DFT results

Compound, Space group, System, Method, Remark, Result, experiment
cubic perovskite PbBaO3, -, -, WC, doubtful, DOS near E_F (about ±0.2 eV) 0.159 states/eV per atom, -
rock-salt CsCl, Fm-3m, -, GW (G0W0 from LDA), -, calculated minimum direct band gap 7.724 eV, "CsCl (CsCl type, Pm-3m): band gap = 8.3 eV (mostly low-temperature values)"
ZnMg3O4, C2/m, biaxially strained by +1% in the (001) plane, PET-OMat-S (machine-learned potential), -, minimum optical phonon frequency ω_min at the Γ point (imaginary modes negative) 132.2 cm^-1, -
GeSc2Se2Te2, I-4m2, -, GGA-PBEsol, -, volume per atom 25.5 Å³ per atom, -
PtNiCo2, C2/m, -, WC, -, DOS near E_F (about ±0.2 eV) 1.045 states/eV per atom; Fermi-surface average of v_F 3.000 10⁵ m/s; DOS spin polarization near E_F -66.47 %; highest spin moment of any atom 1.784 μ_B, -
rock salt PbTe, Fm-3m, -, GW (G0W0 from PBE), -, calculated minimum direct band gap 0.957 eV, "smallest direct gap = 0.32 eV (rocksalt, 300 K)"
Al2NiAg, P-6m2, -, PET-OMat-S (machine-learned potential), -, minimum optical phonon frequency ω_min at the Γ point (imaginary modes negative) 68.72 cm^-1, -
AlInP2, Cm, -, PW91, doubtful: it includes the strain energy of another functional's geometry, formation enthalpy -0.44 eV per atom, -
Ru, -, -, r²SCAN, -, volume per atom 13.6 Å³ per atom, volume = 13.55 Å³/atom (diffraction)
PbTiSr2O6, Fm-3m, -, revPBE, -, harmonic mean of the directional hole effective masses 1.233 mₑ, -
SiO2, I4/mmm, biaxially strained by +0.5% in the (001) plane, HSE06@PBE, -, calculated minimum direct band gap 7.181 eV, "unstrained SiO2 (P42/mnm): optical gap = 8.75 eV (single crystal, 290 K, optical absorption threshold)"
HgCdTe2, P3m1, at p = 2 GPa, MACE-MPA-0+D3(BJ) (machine-learned potential), without LO-TO splitting, highest Γ-point phonon frequency 150 cm^-1, -